First-principles data

CsCa(N3)3·H2O [P-1, triclinic] by DFT (r2SCAN) => net magnetic moment μ 0.00 Bohr magnetons per atom
TaK2Cl6 [I4/mmm, tetragonal] by DFT (r2SCAN) => mean atomic volume 27.4 Å³ per atom [experiment: TaK2Cl6 (Fm-3m): volume = 27.72 Å³/atom (293 K, diffraction)]
PbNi6Y12 [Im-3, cubic] by DFT (PBEsol) => bulk elastic modulus 63 GPa
In2AlN3 [Cmc21] by DFT (r2SCAN) => calculated band-gap energy 1.36 eV
chalcopyrite NaPN2 by diffusion Monte Carlo on cohesion (with LDA's fixed nodes, against r2SCAN) => cohesive energy correction ΔE_coh from diffusion quantum Monte Carlo 0.01 eV per atom
YPd4Au3 [Pmma] by revTPSS => mean atomic volume 16.6 Å³ per atom
Ni2SiO4 spinel by r2SCAN+U, with HSE06's ε∞ => highest Γ-point phonon frequency including LO–TO splitting 948 1/cm
Rb2Te2(11-20) [P-62m, hexagonal] by r2SCAN+rVV10 (remark: may be polar) => γ_surf 0.30 J/m2